{"formula": "ordered Y2Se0.5Te2.5", "sg": "C2/m", "case": "same cell size and shape as Y4STe5", "xc": "r²SCAN-L", "calculated band gap [eV]": 0.00}
{"formula": "Zn6S3SeTe2", "sg": "Cm", "xc": "HSE06", "calculated band gap [eV]": 1.71}
{"formula": "MgCd5ZnTe7", "sg": "R3m", "case": "+2% strain applied along the [11-20] axis", "xc": "PBEsol", "calculated band gap [eV]": 0.70}
{"formula": "Heusler Co2MnGa", "sg": "Fm-3m", "case": "-0.8% uniaxial strain along [110]", "xc": "PBEsol+SOC", "calculated band gap [eV]": 0.00, "experiment": "unstrained Co2MnGa (Fm-3m): band gap = 0 eV (a metal, no gap)"}
{"formula": "BiAsSb2S3Te3", "sg": "Pm", "case": "on the lattice of ScBiSb2S3Te3", "xc": "rev-vdW-DF2", "remark": "doubtful: the gap is so narrow that the bands may be crossed or inverted", "calculated band gap [eV]": 0.08}
{"formula": "ordered TlGaSe1.5S0.5", "sg": "Fmm2", "xc": "HSE06", "calculated band gap [eV]": 1.09}
{"formula": "ordered In0.2Al0.8As0.8Sb0.2", "sg": "I-4m2", "case": "(001) in-plane biaxial strain of +0.8%", "xc": "LAK", "calculated band gap [eV]": 1.67}
{"formula": "MnNi5", "sg": "P-62m", "case": "(0001) in-plane biaxial strain of -1.5%", "xc": "PBEsol", "calculated band gap [eV]": 0.00}
{"formula": "ScCu4Cd", "sg": "F-43m", "xc": "LDA", "calculated band gap [eV]": 0.00}
{"formula": "Zn4NiAgGa2", "sg": "P4/mmm", "xc": "PBEsol", "calculated band gap [eV]": 0.00}
{"formula": "UAuP2", "sg": "I4/mmm", "xc": "HSE06", "calculated band gap [eV]": 0.00}
{"formula": "europium hydride chloride", "sg": "P4/nmm", "case": "-0.5% strain applied along the [110] axis", "xc": "PBE0", "calculated band gap [eV]": 2.67}
{"formula": "C36H30O6", "sg": "P-1", "xc": "r2SCAN", "calculated band gap [eV]": 1.33}
{"formula": "LaZr", "sg": "Pm-3m", "case": "same cell size and shape as LaIn", "xc": "r²SCAN+SOC", "calculated band gap [eV]": 0.00}
{"formula": "YLuCr2O8", "sg": "I-4m2", "case": "AFM, alternating (001) planes", "xc": "optB86b-vdW", "calculated band gap [eV]": 0.00}
{"formula": "VMoNi14", "sg": "Imm2", "xc": "HSE06", "calculated band gap [eV]": 0.00}